Simulation summary

* Li2SnMoO6 (lithium tin molybdenum oxide) (R-3, No. 148), -4.5% (0001) biaxial strain: LDA cell parameter a 4.814 Å, unit-cell parameter c 14.44 Å, mass density 5.581 g/cm³, average distance from each atom to its closest neighbor 1.876 Å, distance from oxygen to the closest atom in its first coordination shell 1.855 Å, first-shell O bond distance (max.) 2.031 Å
* RuNiCl6 (ruthenium nickel chloride), atomically thin sheet: MACE-MPA-0 (machine-learned potential) (remark: without LO-TO splitting) highest Γ-point phonon frequency 305 1/cm
* HfSnS4 (hafnium tin sulfide) (P3m1, No. 156), +2% (0001) biaxial strain: PBE0 computed minimum direct energy gap 3.295 eV
* NbRu2Al intermetallic (Fm-3m, No. 225): PBE cell parameter a 6.182 Å, mass density 9.052 g/cm³, average distance from each atom to its closest neighbor 2.677 Å; vs measured: a = 6.135 Å (diffraction)
* Na2HgO2 (sodium mercury oxide) (I4/mmm, No. 139), +0.8% (001) biaxial strain: PW91 (remark: doubtful) direction-averaged hole mass mh (harmonic mean) 1.942 mₑ
* CsLi3S2 (P-3m1): PBE bulk elastic modulus 7 GPa
* AlBP2 (Pm): PBE0@PBE computed electronic band gap 2.03 eV
* Ga3AlP2As2 (Cm, No. 8), uniaxially strained by +0.75% along [001]: PBE strain energy Es 0.448 meV/atom, longitudinal stress in uniaxial tension (+) or compression (−) 0.865 GPa
* MgCdZn2O4 (magnesium cadmium zinc oxide) (Cm, No. 8): PBE CBM effective mass 0.17 mₑ
* LiBiO3 (R3c): MACE-MPA-0 (machine-learned potential) volume 12.1 Å3/atom
* ZrW2TiSi4 (zirconium tungsten titanium silicide) (Pm, No. 6): PBE distance from tungsten to the closest atom in its first coordination shell 2.573 Å, first-shell W bond distance (max.) 2.702 Å
* TaNb5As6 (tantalum niobium arsenide) (P-6m2, No. 187): r2SCAN mass density 8.629 g/cm³, average distance from each atom to its closest neighbor 2.626 Å, cell parameter a 3.425 Å, unit-cell parameter c 20.75 Å, mean distance between the arsenic site and the 6 closest atoms 2.626 Å
* FeCoC2 (iron cobalt carbide) (Pmc2_1, No. 26), lattice fixed to that of FeCoB2: PBE (remark: doubtful) net magnetic moment μ 0.11 Bohr magnetons per atom
* SbAlPAs (P3m1): RPBE (remark: doubtful: it relaxed to a cell whose proportions differ from the given one's by over 8%) formation energy -0.14 eV per atom
* hcp Co (P63/mmc): r2SCAN lowest zone-center optical phonon frequency (negative if imaginary) -286.6 1/cm
* Co2Cu intermetallic (P-3m1, No. 164): PBE bulk elastic modulus 177 GPa
* ordered PtSe1.5S0.5, atomically thin sheet: PBE valence band maximum below the vacuum level 5.81 eV
* IrV2NbO8 (iridium vanadium niobium oxide) (Cmmm, No. 65): PBEsol net magnetic moment μ 0.09 Bohr magnetons per atom
* Y2ZnSe4 spinel: r2SCAN lowest zone-center optical phonon frequency (negative if imaginary) 53.63 1/cm
* BeTe (beryllium telluride) (F-43m, No. 216): GW (G₀W₀@PBE) computed electronic band gap 2.76 eV; vs measured: band gap = 2.7 eV (zincblende)
* Sn2GeSiO8 (C2/m): vdW-DF-C09 formation energy -2.02 eV per atom
* Ru3RhN (ruthenium rhodium nitride) (Pm-3m, No. 221): PET-OMat-S (machine-learned potential) volume 12.7 Å3/atom
* c-BN: GFN1-xTB (tight binding) bulk elastic modulus 390 GPa; vs measured: bulk modulus = 377 GPa (synchrotron powder diffraction in a diamond anvil cell to 66 GPa)
* LiCu2H6 (lithium copper hydride) (P321, No. 150): PBEsol mass density 3.733 g/cm³, average distance from each atom to its closest neighbor 1.700 Å, cell parameter a 4.268 Å, unit-cell parameter c 3.951 Å, mean distance between the copper site and the 6 closest atoms 1.662 Å
* CuPt-ordered GaAlAs2 (R3m), -1.5% uniaxial strain along [0001]: PET-OMat-S+D3(BJ) (machine-learned potential) volume 22.7 Å3/atom
* WTiO4 (tungsten titanium oxide) (Pmmm, No. 47), +3% (100) biaxial strain: PBEsol volume 11.2 Å3/atom
* SrCaAsI (Pmm2, No. 25): PET-OMAD-S (machine-learned potential) VRH shear modulus G 3.13 GPa, E_VRH 8.95 GPa, polycrystalline Poisson's ratio ν (Hill average) 0.430, aggregate compressional wave velocity VP 2.836 km s⁻¹, isotropic aggregate VS 0.994 km s⁻¹, θD from elastic constants 95.84 K
* ZrS3 (zirconium sulfide) (P2_1/m, No. 11), -1% (001) biaxial strain: MACE-MPA-0+D3(BJ) (machine-learned potential) volume 20.4 Å3/atom
* cubic SrTiO3, uniaxially strained by -1.2% along [111]: PBEsol cell parameter a 3.888 Å, mass density 5.184 g/cm³, average distance from each atom to its closest neighbor 2.102 Å, distance from titanium to the closest atom in its first coordination shell 1.944 Å, first-shell Ti bond distance (max.) 1.944 Å, avg. transverse strain εT 0.299 %; vs measured: unstrained SrTiO3 (cubic perovskite, Pm-3m): a = 3.91 Å; unstrained SrTiO3 (isometric, Pm-3m): density = 5.13 g/cm³ (single crystal)
* YLuO3 (R3c): HSE06 computed electronic band gap 6.04 eV
* Mn2SSe (R-3m), +3% biaxial strain in the (0001) plane: r2SCAN volume 19.2 Å3/atom
* Zn3S2Te (I-4m2, No. 119): PBE VRH shear modulus G 28.20 GPa, E_VRH 72.85 GPa, elastic tensor component C11 105.4 GPa, elastic tensor component C12 25.46 GPa, elastic tensor component C13 45.85 GPa